Task: estimate the r2SCAN+SOC result for La substituting for Sr in SrRhAs in P63/mmc (1 in 8).
Answer: density of states within about 0.4 eV of the Fermi level 0.747 states/eV per atom

Task: estimate the N12 result for P incorporated on the In sublattice in CuAu-ordered copper indium sulfide (1 in every 8 substituted).
Answer: computed widest gap near the Fermi level 0.617 eV and computed gap between filled and empty levels 0.617 eV
In experiments on undoped CuInS2 (I-42d), the band gap is 1.5 eV (optical absorption and thermoreflectance).

Q: What does hybrid DFT (HSE06) give for Ta substituting for W (next to 2 Ge and 8 Si) in WMoGeSi3 in P4/mmm (1 in 8)?
A: The substitution energy is -0.30 eV.

Task: estimate the hybrid DFT (HSE06) result for a (001) film of Ca3Mg2In2 (about 10 Å thick (on the ordered crystal's own axes), with Sr for the outermost Ca).
Answer: computed band gap 0.00 eV

Task: estimate the DFT (LDA) result for ScSeS in C2/m, #12.
Answer: density of states within about 0.2 eV of the Fermi level 0.075 states/eV per atom

Task: estimate the DFT (r2SCAN) result for RhMo2V3(101) surface in P4/mmm, #123 (film thickness 11.5 Å).
Answer: work function 3.64 eV

Task: estimate the DFT (r2SCAN) result for Sn2AuNi2Sb2 in R-3m, #166.
Answer: density of states within about 0.2 eV of the Fermi level 0.472 states/eV per atom

Task: estimate the DFT (r2SCAN) result for AgSc6Te2 in P-62m, #189.
Answer: lattice constant a 7.848 Å, lattice constant c 3.822 Å, density 5.155 g/cm³, mean distance to the nearest neighbour 2.913 Å and shortest distance between two atoms 2.763 Å

Task: estimate the DFT (r2SCAN) result for Ti2Se3(010) surface in P21/m, #11 (film thickness 7.0 Å).
Answer: mean distance to the nearest neighbour 2.433 Å, distance between the film's outermost nuclei 6.265 Å and shortest distance between two atoms 2.355 Å

Q: What does DFT (LDA) give for SnPdSe4 in P21/c, #14 (remark: doubtful: it includes the strain energy of another functional's geometry)?
A: The formation energy is -0.22 eV per atom.

Task: estimate the DFT (r2SCAN) result for BiPS in Pnma, #62 (remark: doubtful: it includes the strain energy of another functional's geometry).
Answer: formation energy -0.10 eV per atom

Task: estimate the r2SCAN+D4 result for Ga2Mg4N in I41/amd, #141.
Answer: density of states within about 0.4 eV of the Fermi level 0.140 states/eV per atom